DFT results

ordered CaSe0.75Te0.25 (space group I4/mmm) by DFT (PBEsol) (remark: doubtful) -> electron effective mass m* 0.36 m₀
LiSn2I5 (space group C2) by r2SCAN meta-GGA -> a-axis length 14.15 Å, unit-cell parameter b 6.347 Å, c-axis lattice parameter 9.989 Å, density 4.545 g/cm³, average nearest-neighbor distance 2.995 Å, interaxial angle β in the conventional cell 134.3 deg
intermetallic LaMgZn2 (space group Amm2) by WC -> calculated band gap 0.00 eV; vs lab value: LaMgZn2 (phase not stated): band gap 0 eV (a metal, no gap)
intermetallic RuCo2Al3 (space group P4/mmm) by DFT (PBEsol) -> (ρλ)_c 19.48 10⁻¹⁶ Ω m²
MgScCu3Ag (space group R3m) by PET-OMat-S (machine-learned potential) -> modulus of rigidity (Hill average) 38.42 GPa, polycrystalline Young's modulus (Hill) 101.1 GPa, max. Γ phonon freq. (computed cell) 282.5 cm⁻¹, formation energy referenced to the F-43m phases of MgScCu4 and MgScAg4 24.17 meV atom⁻¹, Poisson's ratio (Voigt–Reuss–Hill average) 0.315, longitudinal wave speed c_L in a polycrystal 4.710 km/s
ordered Ta2.5Nb0.5N5 (space group Amm2) by DFT (PBEsol) -> directionally averaged hole effective mass (harmonic mean) 0.527 m₀, modulus of rigidity (Hill average) 100.2 GPa, polycrystalline Young's modulus (Hill) 265.6 GPa, max. Γ phonon freq. (computed cell) 875.4 cm⁻¹, formation energy referenced to the Cmcm phases of Ta3N5 and Nb3N5 1.476 meV atom⁻¹, Poisson's ratio (Voigt–Reuss–Hill average) 0.325
AlBiClS4Sb (space group Cm) by SevenNet-l3i5+D3(BJ) (machine-learned potential) -> lowest Γ-point phonon frequency excluding acoustic modes (imaginary reported as negative) 38.98 cm⁻¹
francium iron fluoride (FrFeF6) (space group R-3m) by r2SCAN meta-GGA -> lowest Γ-point phonon frequency excluding acoustic modes (imaginary reported as negative) -36.17 cm⁻¹
C2LiLuO6 (space group R-3), +2.4% strain applied along the [0001] axis by CAM-B3LYP -> calculated band gap 9.92 eV
calcium palladium silicide (Ca2Pd3Si) (space group R-3m), biaxially strained by -1% in the (11-20) plane by r2SCAN meta-GGA -> lowest Γ-point phonon frequency excluding acoustic modes (imaginary reported as negative) 82.01 cm⁻¹
YZrF6 (space group Fm-3m), +1.5% uniaxial strain along [110], other dimensions held by DFT (PBEsol) -> electronic density of states near the Fermi level (within about 0.2 eV) 0.876 states/eV per atom, total energy per atom referenced to zero strain 1.651 meV atom⁻¹, axial stress under uniaxial loading (tensile positive) 1.747 GPa
cesium strontium mercury chloride (Cs2SrHgCl6) (space group Fm-3m) by DD-RSH-CAM -> calculated band gap 5.89 eV
ordered Mg0.5Zn0.5O (space group P4/mmm), -0.5% strain applied along the [110] axis by rigid-ion Morse (force field) -> total energy per atom referenced to zero strain 0.182 meV atom⁻¹, axial stress under uniaxial loading (tensile positive) -1.264 GPa
calcium yttrium silicide (CaYSi2) (space group Amm2) by WC -> electronic density of states near the Fermi level (within about 0.2 eV) 0.569 states/eV per atom, ⟨v_F⟩ 3.413 10⁵ m/s
ordered Ba0.5Sr0.5Al2S2Se2 (space group C222), under 4 GPa by DFT (PBEsol) -> mean atomic volume 23.2 Å³ per atom
AlSi2 (space group P4/mmm), lattice parameters set to Ga2Al values by WC -> calculated band gap 0.00 eV
intermetallic BaNi3Ag2 (space group P6/mmm) by RPA@r2SCAN -> enthalpy of formation 0.10 eV/atom
lanthanum aluminum silicide (LaAl2Si2) (space group P-3m1), biaxially strained by +2% in the (0001) plane by HISS -> lowest Γ-point phonon frequency excluding acoustic modes (imaginary reported as negative) 137.4 cm⁻¹
CuS3Si (space group C2/m) by DFT-LDA (remark: doubtful: it includes the strain energy of another functional's geometry) -> enthalpy of formation -0.49 eV/atom
tetragonal O3SnTi (space group P4mm) by HSE06 hybrid DFT -> calculated band gap 2.23 eV; vs lab value: O3SnTi (R-3): band gap 1.82 eV (powder, diffuse reflectance)
Heusler CuNi2Sb by MACE-MPA-0 (machine-learned potential) -> mean atomic volume 13.3 Å³ per atom
Sb2O2Se (space group P21/m) by r2SCAN+D3(BJ) -> enthalpy of formation -0.91 eV/atom
intermetallic Ni3InAl2 (space group P4/mmm) by r2SCAN+rVV10 -> enthalpy of formation -0.49 eV/atom
AsBiS3 (space group Pmn2_1) by r2SCAN+D3(BJ)-ATM -> max. Γ phonon freq. (computed cell) 371.4 cm⁻¹